Calculated properties

vacancy-ordered double perovskite Rb2TiCl6 (space group Fm-3m), (111) surface, 17.7 Å film by hybrid DFT (HSE06) → theoretical band gap 3.55 eV
gallium monosulfide (space group R3̄m, #166), 2D slab, number of layers: 3 by PBE0@PBE → theoretical band gap 3.31 eV [measured: GaS (3-layer polytype, R-3m): band gap = 2.55 eV (film, room-temperature photoluminescence)]
InAl₃As₃Sb (space group Cm, #8) by DFT (r2SCAN) → theoretical band gap 1.20 eV
BiSbS₃ (space group R3m, #160), 2D slab, 1 monolayer by HSE06@PBE → theoretical band gap 1.43 eV
3R-MoSe2 (space group R3m) by GFN1-xTB (tight binding) (remark: doubtful: it relaxed to a cell whose proportions differ from the given one's by over 8%) → theoretical band gap 1.01 eV [measured: MoSe2 (3-layer polytype, R3m): optical gap = 1.4 eV (nanostructure, 2 layers, 4 K, photoluminescence)]
BaScGeSi, (010) film, about 8 Å thick (on the ordered crystal's own axes), with Pb for the outermost Ge by DFT-PBE → theoretical band gap 0.00 eV
bismuth orthotantalate (space group Pmn2₁, #31) by PBEsol0 → theoretical band gap 4.06 eV [measured: BiTaO4 (P-1): band gap = 2.77 eV (powder, UV-visible diffuse reflectance)]
Cs₂PdC₂ (space group P3̄m1, #164) by DFT-PBEsol → theoretical band gap 1.69 eV
eta2-AlCu (space group C2/m), (100) surface, 15.7 Å film by DFT-PBE → theoretical band gap 0.00 eV [measured: bulk AlCu (C2/m): band gap = 0 eV (metallic, no gap)]
dicopper oxide (space group Pn3̄m, #224), (111)-oriented surface, 5.0-Å-thick slab by HSE03 → theoretical band gap 1.72 eV [measured: bulk Cu2O (cuprite, Pn-3m): band gap = 2.17 eV]
BiSbSe₂Te (space group R3m, #160), 2D slab, number of layers: 2 by HSE06@PBE → theoretical band gap 0.94 eV [measured: bulk BiSbSe2Te (alloy, R-3m): band gap = 0.26 eV (5 K, onset of infrared transmittance)]
Cd₃SSeTe (space group Imm2, #44), (100)-oriented surface, 8.9-Å-thick slab by hybrid DFT (HSE06) → theoretical band gap 1.97 eV
W₃S₄Se₂ (space group Cm, #8), 2D slab, number of layers: 2 by hybrid DFT (HSE06) → theoretical band gap 1.65 eV
Janus SnSSe (space group P3m1, #156), 2D slab, number of layers: 2 by r2SCAN+D3(BJ) → theoretical band gap 1.14 eV [measured: SnSSe (alloy, P-3m1): band gap = 1.59 eV (nanostructure, diffuse reflectance)]
Ga3Sn (space group Cm), (010) surface, 7.8 Å film by DFT-PBE → theoretical band gap 0.00 eV
Cu₂As (space group P4/nmm, #129) by DFT (LDA) → theoretical band gap 0.00 eV